Computed values

r2SCAN meta-GGA predicts that Ga6La2Mg (space group P-3m1) has an energy of formation of -0.6 eV per atom.

r2SCAN+rVV10 gives Cu2I6Tc (space group R-3) an energy of formation of -0.2 eV per atom.

r2SCAN+rVV10 gives InS3Sc (space group P21/m) an energy of formation of -1.5 eV per atom.

r2SCAN meta-GGA gives Mn4Si2Tb (space group P42/mnm) an energy of formation of -0.5 eV per atom.

r2SCAN meta-GGA predicts that CoGeNb (space group Pnma) has an energy of formation of -0.4 eV per atom.

r2SCAN+D4 predicts that MoTeSe (space group Pnma) has an energy of formation of -0.5 eV per atom.

r2SCANh predicts that Ba15CdO48Ti4Zr12 (space group Cm) has an energy of formation of -3.5 eV per atom.

r2SCAN+rVV10 gives Y2IrO6 (space group P21/c) an energy of formation of -2.5 eV per atom.

B3LYP predicts that As8Ca3O32ZnZr4 (space group I-42m) has an energy of formation of -2.2 eV per atom.

r2SCAN+rVV10 predicts that Bi8Ge7PtSe20 (space group Cm) has an energy of formation of -0.3 eV per atom.

r2SCAN meta-GGA predicts that BaCd2O3 (space group Pmmn) has an energy of formation of -1.8 eV per atom.

r2SCAN meta-GGA predicts that argyrodite-type Ag7AsS6 has an energy of formation of -0.2 eV per atom. In experiments on it, the formation enthalpy is -201.9 kJ/mol (powder, 298 K, EMF with solid electrolyte).

r2SCAN meta-GGA gives Sr2PdAl2 (space group C2/c) an energy of formation of -0.5 eV per atom.

r2SCAN meta-GGA predicts that Al3NiOs2 (space group Cmmm) has an energy of formation of -0.6 eV per atom.

r2SCAN meta-GGA predicts that HfSb (space group Cmcm) has an energy of formation of -0.6 eV per atom.

r2SCAN meta-GGA predicts that ordered Ta0.4Nb0.6 (space group I4/mmm) has an energy of formation of 0.0 eV per atom.

r2SCANh gives C14 Laves phase BaMg2 an energy of formation of -0.1 eV per atom. When it is measured, the formation enthalpy is -6.4 kJ/mol (Laves phase).

r2SCAN meta-GGA predicts that Co6Ge6Mg (space group P6/mmm) has an energy of formation of -0.1 eV per atom.

r2SCAN meta-GGA predicts that Zr48C (space group P-31m) (no spin) has an energy of formation of 0.0 eV per atom.

r2SCAN meta-GGA gives Ca2Ge2Ni3 (space group Pmma) an energy of formation of -0.5 eV per atom.

r2SCAN meta-GGA gives half-Heusler TbNiSb (space group F-43m) an energy of formation of -1.0 eV per atom.

r2SCAN meta-GGA gives Ir7W (space group Fm-3m) an energy of formation of -0.1 eV per atom.

r2SCAN meta-GGA gives Ca2Mg2Al15 (space group R-3m) an energy of formation of -0.1 eV per atom.

r2SCAN+rVV10 predicts that InSbSe (space group C2/m) has an energy of formation of -0.4 eV per atom.